Computed values

crystal; symmetry; system; method; remark; computed band gap [eV]; experiment
CoNi3Sn2; P-3m1; -3.6% biaxial strain in the (0001) plane; HISS; -; 0.00; -
BaZn2Si; R3m; -; PBEsol; -; 0.00; -
tetragonal Mg2GeTe4; I-42m, no. 121; -; HSE06; -; 1.78; -
rhombohedral Pb2ZnSnS4 (lead zinc tin sulfide); R-3m, no. 166; -; HSE06; -; 0.37; -
monoclinic C14H18Au2Cl4N2; C2/m, no. 12; (001) biaxial strain, ε = -0.75%; DD-RSH-CAM; -; 3.88; -
monoclinic C6Cl6; P21/c, no. 14; -; DD-RSH-CAM; -; 6.50; -
Mn2Al3Ga3; C222; +1.2% biaxial strain in the (001) plane; HSE06; -; 0.00; -
W2CoAl3; R-3m; +1.5% biaxial strain in the (0001) plane; LAK; -; 0.00; -
hexagonal intermetallic MgPtGa; P-6m2, no. 187; -; HSE06; -; 0.00; -
tetragonal MgGeBi2; P4/mmm, no. 123; -; PBEsol; -; 0.00; -
Sr2RuZnO6; I4/m; -; HISS; doubtful; 1.43; -
Sr2Ag2SeTeF2; P4mm; -; r2SCANh; -; 2.04; -
monoclinic Tl2Cu2HfSe4 (thallium copper hafnium selenide); C2/m, no. 12; -; mBEEF; -; 0.46; -
monoclinic HfZr3S3Se5; Cm, no. 8; under an applied pressure of 4 GPa; HSE06+D3(BJ); -; 0.69; -
cubic BaCrSe3 (barium chromium selenide); Pm-3m, no. 221; -; HSE06; not the ground state; 0.00; -
monoclinic La2Nb2SiO9; C2/m, no. 12; -; evGW@r2SCAN; -; 2.22; -
tetragonal CaCdZnSi2 (calcium cadmium zinc silicide); I-4m2, no. 119; -; SCAN; -; 0.00; -
orthorhombic LiTaS3 (lithium tantalum sulfide); Pnma, no. 62; -; HSE06; -; 0.96; -
tetragonal MgIn2Te4 (magnesium indium telluride); I422, no. 97; under an applied pressure of 4 GPa; HSEsol; -; 0.00; -
orthorhombic Zn2CdSe3 (zinc cadmium selenide); Cmc21, no. 36; -; GW (G0W0@r2SCAN); -; 2.16; -
triclinic C7H3ClN2O2; P-1, no. 2; uniaxially strained by +1.6% along [010], zero transverse strain; DD-RSH-CAM; -; 5.85; -
orthorhombic In2Ga2PAs3; Cmm2, no. 35; P1 ordered phase, 67% dissimilar pairs; HSE03; -; 0.73; -
monoclinic C7H6Cl4N2O2; Cc, no. 9; under an applied pressure of 2 GPa; DSH; -; 5.40; -
tetragonal TiTe3 (titanium telluride); P4/mmm, no. 123; (110) biaxial strain, ε = -1%; SCAN+rVV10; -; 0.00; -
C7H10N2O2; P-1; -; HSE06+D3(BJ); -; 5.90; -
triclinic AlGa3PAs2Sb; P1, no. 1; -; HSE06; -; 1.43; -
Sc3CoRh2Pt6; C2/m; -3.6% biaxial strain in the (001) plane, other dimensions held; PBEsol+DMFT; -; 0.00; -
monoclinic SiBr4; C2/c, no. 15; under an applied pressure of 8 GPa; HSE06+D3; -; 5.15; -
hexagonal W2MoSe6 (tungsten molybdenum selenide); P-6m2, no. 187; (0001) biaxial strain, ε = +1.5%; sX-LDA; -; 1.16; -
tetragonal KNa2PO4; I-42m, no. 121; -; HSE06; -; 6.21; -
tetragonal K3Na2AuO2Te; P-4m2, no. 115; +2% biaxial strain parallel to (001), zero out-of-plane strain; RS-DDH+SOC; -; 3.50; -
trigonal BiSBr; P3m1, no. 156; -; BLYP+D3; -; 1.48; BiSBr (Pnma): band gap 1.95 eV (experimental value quoted from Springer Materials)